Simulation summary

At the GGA-PBE level, ordered Cd0.5Hg0.5Te [P3m1, trigonal] shows a volume of 36.3 Å³/atom.

According to LDA, the zinc cadmium gallium oxide ZnCdGa4O8 [F-43m, cubic] has a volume of 10.7 Å³/atom.

At the GFN1-xTB (tight binding) level, AlGa5P3As3 [Cm, monoclinic] shows a volume of 22.9 Å³/atom.

In experiments on LiFeAs (P4/nmm), the volume is 14.94 Å³/atom (100 K, diffraction). According to GGA-PBE, the lithium iron arsenide LiFeAs [P4/nmm, tetragonal] has a volume of 14.7 Å³/atom.

At the LDA level, the cesium platinum selenide Cs2Pt3Se4 [Fmmm, orthorhombic] shows a volume of 27.2 Å³/atom.

According to GGA-PBEsol, InAlP2 [P3m1] has a volume of 22.8 Å³/atom.

According to PBE+D3(BJ), ordered Hf0.5Zr0.5S2 [P-3m1, trigonal] has a volume of 21.8 Å³/atom.

At the MACE-MPA-0 (machine-learned potential) level, the cesium erbium selenide CsErSe4 [P4/nbm, tetragonal] (remark: not the ground state) shows a volume of 29.6 Å³/atom.